DFT results

[HSE06] cubic lithium cesium molybdate, cobalt atom occupying a lithium lattice site (Co_{Li}), 1/4 substitution (remark: doubtful): computed largest eigenvalue gap in the neighborhood of the Fermi level = 3.534 eV; vs lab value: undoped CsLiMoO4 (F-43m): optical gap = 4.2 eV (single crystal, optical absorption edge)